DFT results

Compound & Symmetry & Functional & Theoretical energy gap [eV] & measured \\
\hline
orthorhombic Ag$_2$SrSiS$_4$ & No. 23 & r2SCAN meta-GGA & 1.15 & Ag2SrSiS4 (tetragonal Ag2BaGeS4 type, I-42m): band gap = 2.08 eV (powder, diffuse reflectance) \\